Calculated properties

We ran DFT (PBEsol) on Sn<sub>Bi</sub> in a sheet of BiSbSeTe<sub>2</sub> (substituted fraction x = 1/4) and found that its workfunction is 4.9 eV.
We ran DFT-LDA on the (11-20) surface of TiO (P-6m2) (7.0 Å film) and found that its workfunction is 3.4 eV. In the lab, TiO (phase not stated) shows a work function of 4.7 eV (photoemission spectroscopy).
We ran DFT (PBEsol) on the (0001) surface plane of Mo<sub>3</sub>TlTe<sub>3</sub> (No. 176) (6.8-Å-thick slab) and found that its workfunction is 4.3 eV.
We ran DFT (PBEsol) on the (010) surface plane of PbSi<sub>2</sub>Ge<sub>3</sub> (No. 44) (12.2-Å-thick slab) and found that its workfunction is 4.7 eV.
When the (001) surface plane of cubic ZrN (13.8-Å-thick slab) is calculated with DFT-LDA, the workfunction is 2.7 eV. Experiment gives ZrN (Fm-3m) a work function of 3.9 eV.
We ran DFT (PBE) on the (11-20) surface plane of ordered Ta<sub>0.5</sub>Nb<sub>0.5</sub>N (No. 187) (8.9-Å-thick slab) and found that its workfunction is 4.3 eV.
We ran DFT (PBE) on the (110) surface plane of NbO (No. 221) (10.9-Å-thick slab) and found that its workfunction is 3.2 eV.
We ran rVV10 on a sheet of 1T-TaS<sub>2</sub> (2L) and found that its workfunction is 5.2 eV. When TaS2 (P-3m1) is measured, the work function is 5.2 eV.
When the (110) surface plane of TiMoSi<sub>4</sub> (No. 22) (8.2-Å-thick slab) is calculated with DFT (PBE), the workfunction is 4.3 eV.
When the (110) surface plane of MoSi2-type Hf<sub>2</sub>Cu (No. 139) (4.4-Å-thick slab) is calculated with DFT (PBE), the workfunction is 4.1 eV.
We ran r²SCAN+rVV10 on Bi<sub>Se</sub> (6-fold site) in a sheet of Sb<sub>4</sub>SSe<sub>2</sub>Te<sub>3</sub> (substituted fraction x = 1/4) (remark: doubtful) and found that its workfunction is 5.3 eV.
When the (010) surface of TiTaCoAl3 (Amm2) (3.7 Å film) is calculated with DFT (PBEsol), the workfunction is 3.7 eV.
We ran DFT (PBEsol) on the (010) surface plane of FeCoB<sub>2</sub> (No. 26) (11.7-Å-thick slab) and found that its workfunction is 4.8 eV.
We ran DFT-LDA on the (11-20) surface plane of WC-type NbN (7.4-Å-thick slab) and found that its workfunction is 4.3 eV. When NbN (phase not stated) is measured, the work function is 3.92 eV.
We ran DFT (PBE) on the (100) surface plane of PdPt (No. 129) (5.5-Å-thick slab) and found that its workfunction is 5.2 eV.
We ran DFT (PBE) on the (110) surface plane of VPdNi (No. 44) (6.5-Å-thick slab) and found that its workfunction is 4.9 eV.
When the (11-20) surface plane of MnCdPI (No. 156) (5.9-Å-thick slab) is calculated with DFT (PBE) (remark: doubtful: the cells may differ in a second way, such as a distortion that only some of them made, so their differences needn't come from the stated change), the workfunction is 4.6 eV.
We ran DFT (PBEsol) on the (100) surface plane of Ni<sub>2</sub>InBi (No. 31) (4.0-Å-thick slab) and found that its workfunction is 4.1 eV.
When the (10-10) surface plane of HfN (No. 194) (8.1-Å-thick slab) is calculated with DFT (PBEsol), the workfunction is 3.8 eV. Measurements on HfN (Fm-3m) find a work function of 3.7 eV.
When the (001) surface plane of Li (No. 225) (4.3-Å-thick slab) is calculated with DFT (PBEsol), the workfunction is 3.4 eV. Experimentally, Li (Im-3m) has a work function of 2.9 eV.
When a sheet of MoSTe (No. 186) (2L) is calculated with PBE+D3(BJ) (remark: doubtful), the workfunction is 3.3 eV.
When the (111) surface plane of Cu3Au-type PtNi<sub>3</sub> (8.4-Å-thick slab) is calculated with DFT (PBE), the workfunction is 5.2 eV.
When a sheet of MoReSe<sub>4</sub> is calculated with r2SCAN meta-GGA, the workfunction is 4.4 eV.
We ran DFT (PBE) on the (11-20) surface plane of MoN (No. 194) (5.7-Å-thick slab) and found that its workfunction is 4.2 eV. In experiments on MoN (phase not stated), the work function is 5.33 eV (capacitor top electrode material).
We ran WC on the (100) surface plane of LaScSi (No. 139) (4.3-Å-thick slab) and found that its workfunction is 1.8 eV.
We ran optB88-vdW on the (110) surface plane of rutile RhO<sub>2</sub> (12.7-Å-thick slab) and found that its workfunction is 6.8 eV.
When the (0001) surface of TaGeSi (P3212) (4.4 Å film) is calculated with DFT (PBEsol), the workfunction is 4.3 eV.
When the (101) surface plane of Fe<sub>2</sub>B (No. 140) (8.0-Å-thick slab) is calculated with r2SCAN meta-GGA (remark: doubtful), the workfunction is 4.2 eV. As measured, Fe2B (I4/mcm) has a work function of 3.3 eV.
When the (10-10) surface plane of hcp Os (11.9-Å-thick slab) is calculated with r2SCAN meta-GGA, the workfunction is 5.1 eV. When it is measured, the work function is 5.34 eV (single crystal, (10-10) face).
We ran r2SCAN meta-GGA on the (100) surface plane of NiAl (No. 12) (16.0-Å-thick slab) and found that its workfunction is 4.5 eV. Measurements on NiAl (CsCl structure (B2), Pm-3m) find a work function of 4.81 eV ((110) face, photoemission low-energy cutoff).
We ran DFT (PBEsol) on the (001) surface of MnFe2Co2 (C2/m) (4.4 Å film) and found that its workfunction is 4.4 eV.
We ran HSE06 hybrid DFT on a (010) film of ordered Sc<sub>0.5</sub>In<sub>0.5</sub>N (t<sub>film</sub> ≈ 8 Å, surface ∥ parent {110}_cubic, outermost Sc → Al) (remark: doubtful) and found that its workfunction is 5.2 eV.